Simulation summary

- Al2Ga2PAs3 (#38), substitutional In impurity at the Al site (In_Al) (next to 2 As and 2 P), site fraction 1/8: DD-RSH-CAM computed maximum gap around the Fermi energy 2.068 eV, computed energy separation between the highest filled and lowest empty states 2.068 eV
- GaAl2In2P4As (#44): r2SCAN (remark: doubtful) conduction-band effective mass 0.38 m0
- Co4Fe5WVTi (#1): r2SCAN (remark: doubtful) average DOS within approximately ±0.4 eV of the Fermi level 0.820 states/eV per atom, spin polarization around the Fermi energy -70.97 %, largest atomic spin magnetic moment 2.199 μB
- USbTe(100) (#129), 6.4 Å slab: PBEsol WF 3.96 eV
- NbV2C2 (R-3m), neutral V vacancy, 35-atom cell, from the pure elements: WC (remark: doubtful: it includes the strain energy of another functional's geometry) E_form 4.23 eV
- Ga3GdO6 (#12): PBEsol mean nearest-neighbour (NN) distance of gallium for a coordination number of 4 1.940 Å, mean nearest-neighbour (NN) distance of gadolinium for a coordination number of 4 2.261 Å
- cubic potassium germanium fluoride(111), 14.2 Å slab: r2SCAN+rVV10 ionization potential (IP) 8.60 eV
- Ga2InScO6 (#8): PBEsol computed maximum gap around the Fermi energy 2.108 eV, computed energy separation between the highest filled and lowest empty states 2.108 eV
- YCaSe2 (#166), substitutional P impurity at the Se site (P_Se), site fraction 1/14: HSE06 energy of substitution 0.18 eV
- HfGe3Si2N8 (#160): HSE06 computed maximum gap around the Fermi energy 3.016 eV, computed energy separation between the highest filled and lowest empty states 3.016 eV
- Ga4ZnMg5 (#123), neutral Zn monovacancy (V_Zn), calculated in a cell of 40 atoms: r2SCAN average DOS within approximately ±0.4 eV of the Fermi level 0.334 states/eV per atom
- bismuth orthotantalate (#2), substitutional Cd impurity at the Bi site (Cd_Bi) (site 1 of 2), site fraction 1/4: LDA computed maximum gap around the Fermi energy 2.643 eV, computed energy separation between the highest filled and lowest empty states 0.000 eV; vs observed: undoped BiTaO4 (P-1): band gap 2.77 eV (powder, UV-visible diffuse reflectance)
- Ca4MgAg (P4/mmm): rev-vdW-DF2 average DOS within approximately ±0.4 eV of the Fermi level 0.868 states/eV per atom
- β-lutetium disilicate, substitutional Ta impurity at the Lu site (Ta_Lu), site fraction 1/6: BLYP net magnetic moment of the simulation cell (spin only) 2 μB, largest atomic spin magnetic moment 1.484 μB
- InPd4La2Si3 (#115), substitutional Au impurity at the Pd site (Au_Pd) (site 3 of 3), site fraction 1/16: PBEsol energy of substitution 0.42 eV
- WNb2S4Se2 (#8), atomically thin sheet, 1 ML: BEEF-vdW ΔEf -0.85 eV per atom